AuCu$_{3}$Sn$_{4}$ (#12), -2.25% (001) biaxial strain | r²SCAN | calculated E$_{gap}$ 0.00 eV
Co6Pd (P-3m1), +0.75% biaxial strain in the (0001) plane | PET-OMat-S (machine-learned potential) | E(ε) − E(0) 1.491 meV per atom | mean in-plane stress (negative in compression) 2.698 GPa
B-Nb2O5 (C2/c), +1.6% uniaxial strain along [010] | PBEsol (remark: doubtful: differences from other cells or methods may come from unequal k-meshes, smearings or other settings) | effective mass of electrons 1.24 m_e; vs experimental value: Nb2O5 (α): electron mass = 4 m_e (oxygen-deficient, n-type, Seebeck effect)
GaBNSb (P-6m2) | PBE+D3(BJ) | lowest Γ-point phonon frequency excluding acoustic modes (imaginary reported as negative) -219.6 1/cm
thallium gallium selenide (#23), uniaxially strained by +3% along [010] | PBE | mean atomic volume 27.9 Å³ per atom; vs experimental value: unstrained TlGaSe2 (I4/mcm): volume = 26.01 Å³/atom (diffraction)
Ta$_{2}$NbN$_{3}$ (#174), -3.6% (0001) biaxial strain | PBE | mean density of states in a window of roughly ±0.2 eV centred on E$_{F}$ 0.106 states/eV per atom | E(ε) − E(0) 63.54 meV per atom | mean in-plane stress (negative in compression) -25.47 GPa
vanadium(III) nitride (#194) | r²SCAN | lowest Γ-point phonon frequency excluding acoustic modes (imaginary reported as negative) 248.9 1/cm
rock-salt CdTe (Fm-3m) | PBEsol | mean density of states in a window of roughly ±0.2 eV centred on E$_{F}$ 0.456 states/eV per atom | average electron speed at the Fermi level 5.416 10⁵ m/s
α-quartz silicon(IV) oxide (#154), uniaxially strained by +3% along [0001] | PBE | E(ε) − E(0) 2.836 meV per atom | σ$_{uniaxial}$ (tensile > 0) 2.583 GPa
Ta$_{6}$AgAl (#200), +0.75% (001) biaxial strain | LDA | mean density of states in a window of roughly ±0.2 eV centred on E$_{F}$ 1.396 states/eV per atom | E(ε) − E(0) 2.181 meV per atom | mean in-plane stress (negative in compression) 2.899 GPa
IrAg$_{3}$ (#65), at p = 4 GPa | r²SCAN | lattice parameter a 2.818 Å | lattice parameter b 4.702 Å | length of lattice vector c 9.667 Å | density 13.38 g/cc | average distance from each atom to its closest neighbor 2.741 Å | mean distance between the silver site and the 14 closest atoms 2.951 Å
SrPbRu$_{2}$O$_{6}$ (#121), +1% (110) biaxial strain | PBE | net spin moment 0.33 Bohr magnetons per atom
Sc$_{2}$LuAlO$_{6}$ (#187), uniaxially strained by +3% along [0001] | PBEsol | mean strain normal to the load axis -0.692 %
ZrS2, sheet, +0.75% uniaxial strain along a shortest lattice vector | WC | E(ε) − E(0) 0.357 meV per atom | uniaxial stress (tension positive) 0.559 N/m
WSiC2 (P3m1) | PBE | ΔH$_{f}$ 0.20 eV atom⁻¹
A15 trichromium silicide, -2% (110) biaxial strain | r²SCAN | mean density of states in a window of roughly ±0.2 eV centred on E$_{F}$ 0.628 states/eV per atom | E(ε) − E(0) 15.95 meV per atom | mean in-plane stress (negative in compression) -11.79 GPa
red copper oxide (#224) | r²SCAN (remark: without LO-TO splitting) | highest phonon wavenumber at q = 0 (without LO–TO splitting) 646 1/cm; vs experimental value: highest zone-centre phonon = 605 cm⁻¹ (cuprite, single crystal, infrared reflectance with Kramers-Kronig transformation)
WMoAl10 (P312) | PET-OMat-S (machine-learned potential) | K$_{0}$ 143 GPa
HfZr2TiO8 (P-4m2) | PBE (remark: doubtful: it includes the strain energy of another functional's geometry) | ΔH$_{f}$ -3.28 eV atom⁻¹
FeAsS (P21/c), -1.5% biaxial strain in the (001) plane | PET-OMAD-S (machine-learned potential) | E(ε) − E(0) 7.629 meV per atom | mean in-plane stress (negative in compression) -6.048 GPa
NaRbSn$_{2}$I$_{6}$ (#123) | PBE | mean atomic volume 49.0 Å³ per atom
rock salt strontium monosulfide (#225) | GW (G0W0 from LDA) | calculated E$_{gap}$ 4.13 eV; vs experimental value: band gap = 4.1 eV (298 K)
MgCd$_{2}$ZnS$_{4}$ (#156), ordered P3m1 structure with 30% unlike-atom pairs | PBE (remark: doubtful: it includes the strain energy of another functional's geometry) | configurational energy relative to the ordered P3m1 structure containing 40% unlike pairs 0.321 meV per atom
In$_{3}$GaSe$_{2}$S$_{2}$ (#156), -4.5% (0001) biaxial strain | HSE06@PBE | calculated E$_{gap}$ 1.88 eV
AgGaSeTe (P3m1) | PET-MAD-S 1.6 (machine-learned potential) | single-crystal elastic constant C44 6.77 GPa | polycrystalline Poisson's ratio ν (Hill average) 0.386 | speed of sound (longitudinal, polycrystalline) 3.260 km/s | transverse elastic wave velocity in the polycrystal 1.406 km/s | elastic Debye temperature θ$_{D}$ 155.2 K
ZrSiC$_{2}$ (#186) | r²SCAN | calculated minimum vertical band gap 1.002 eV
In$_{6}$As$_{5}$Sb (#6) | PET-MAD-S 1.6 (machine-learned potential) | elastic Debye temperature θ$_{D}$ 218.4 K
L10 PtPd | revTPSS | mean atomic volume 14.8 Å³ per atom
CdCoO$_{2}$ (#115) | LDA (remark: not the ground state) | ΔH$_{f}$ -0.94 eV atom⁻¹
Ge$_{2}$CO$_{6}$ (#21) | PBEsol | calculated minimum vertical band gap 2.977 eV
Zn$_{2}$Ge$_{2}$AsP$_{3}$ (#5) | r²SCAN | mean atomic volume 20.5 Å³ per atom
WCrO$_{4}$ (#65) | PBE+U | max. atomic spin moment m$_{s}$ 2.990 μB